First-principles data

Within PET-OMAD-S (machine-learned potential), RbTlS in R3m is found to have a volume per atom of 33.1 Å^3/atom. Within r2SCAN, Sc3InN4 in I4/mmm is found to have a volume per atom of 11.7 Å^3/atom. Within HISS+SOC, monoclinic Ba<sub>3</sub>MoO<sub>6</sub> in C2/m (biaxially strained by -0.75% in the (001) plane) is found to have a volume per atom of 16.5 Å^3/atom. Within LDA, trigonal BaRhAsO<sub>6</sub> in P312 is found to have a volume per atom of 13.9 Å^3/atom. Within HISS+SOC, hexagonal ordered Mg<sub>0.5</sub>Zn<sub>1.5</sub>Pd in P6/mmm is found to have a volume per atom of 16.3 Å^3/atom. Within r²SCAN+rVV10, rhombohedral cadmium hafnate (CdHfO<sub>3</sub>) in R-3 is found to have a volume per atom of 13.0 Å^3/atom. tetragonal Ti<sub>8</sub>Mo<sub>2</sub>NiPd in I4/mmm was studied in r2SCAN, where its volume per atom equals 15.7 Å^3/atom. Within PET-OMat-S (machine-learned potential), tetragonal NiAgIn<sub>4</sub> in P4/mmm is found to have a volume per atom of 22.5 Å^3/atom. monoclinic Zr<sub>2</sub>TiNiSi<sub>4</sub> in Pm was studied in PBEsol, where its volume per atom equals 15.2 Å^3/atom. tetragonal zirconium monosulfide (ZrS) in P4/nmm was studied in GFN1-xTB (tight binding), where its volume per atom equals 20.0 Å^3/atom. As measured, it has a volume of 19.88 Å³/atom (diffraction). Within r²SCAN+D3(BJ)-ATM, ZnBiI in Cmcm (+0.8% uniaxial strain along [001]) is found to have a volume per atom of 36.1 Å^3/atom. Within HSE06, trigonal InGa<sub>5</sub>As<sub>6</sub> in P31m (-3% [11-20] uniaxial strain) is found to have a volume per atom of 23.4 Å^3/atom. Within r²SCAN+SOC, tetragonal Ti<sub>3</sub>Si<sub>2</sub> in P4/mbm is found to have a volume per atom of 15.1 Å^3/atom. orthorhombic CaZr<sub>2</sub>SeO<sub>8</sub> in Cmmm was studied in PBEsol, where its volume per atom equals 12.0 Å^3/atom. LuCd2 in P6/mmm was studied in BEEF-vdW, where its volume per atom equals 24.4 Å^3/atom. Within HSE06, cubic boron arsenide is found to have a volume per atom of 13.6 Å^3/atom. When it is measured, the volume is 13.63 Å³/atom (diffraction). Within PBEsol, CdZnTe2 in I-42d is found to have a volume per atom of 30.8 Å^3/atom. aluminum arsenide (AlAs) (pressurized to 3 GPa) was studied in SCAN, where its volume per atom equals 22.0 Å^3/atom. Measurements on AlAs (F-43m) at ambient pressure find a volume of 22.67 Å³/atom (diffraction). LuSc3N2O3 in Cm was studied in PBEsol, where its volume per atom equals 12.6 Å^3/atom. Within PET-OMAD-S (machine-learned potential), rhombohedral K<sub>4</sub>ZnSb<sub>2</sub> in R-3m is found to have a volume per atom of 41.4 Å^3/atom. Within r2SCAN, Zn3Ga in I4/mmm is found to have a volume per atom of 15.1 Å^3/atom. Within MS2, NbCoSi in F-43m is found to have a volume per atom of 14.5 Å^3/atom. ZrSn2S4Se2 in P3m1 (-3% uniaxial strain along [11-20]) was studied in HSE06+D3(BJ), where its volume per atom equals 22.1 Å^3/atom. Within r2SCAN, rhombohedral InAl<sub>4</sub>P<sub>3</sub>N<sub>2</sub> in R3m is found to have a volume per atom of 17.1 Å^3/atom. Within PBEsol, orthorhombic SrLuCuSe<sub>3</sub> in Cmcm is found to have a volume per atom of 22.8 Å^3/atom. Within r2SCAN, rhombohedral In<sub>2</sub>Al<sub>3</sub>P<sub>4</sub>Sb in R3m (biaxially strained by -1% in the (11-20) plane) is found to have a volume per atom of 23.9 Å^3/atom. Within PET-OMat-S (machine-learned potential), β-cristobalite silicon dioxide in I-42d is found to have a volume per atom of 15.6 Å^3/atom. Experimentally, SiO2 (P3221) has a volume of 12.57 Å³/atom (diffraction). Within PET-OMat-S+D3(BJ) (machine-learned potential), monoclinic silver(I) carbonate is found to have a volume per atom of 12.5 Å^3/atom. As measured, it has a volume of 12.57 Å³/atom (diffraction). trigonal Y<sub>3</sub>AuZn<sub>2</sub> in P-3m1 was studied in r2SCAN, where its volume per atom equals 22.8 Å^3/atom. Within PBEsol, Y3Zn2Ga in P-3m1 is found to have a volume per atom of 21.9 Å^3/atom. Within SCAN, antiperovskite Ti<sub>3</sub>AlC (+1.5% [110] uniaxial strain) is found to have a volume per atom of 14.6 Å^3/atom. Within PBEsol, triclinic Ca<sub>2</sub>Al<sub>7</sub>GaO<sub>14</sub> in P1 is found to have a volume per atom of 12.6 Å^3/atom.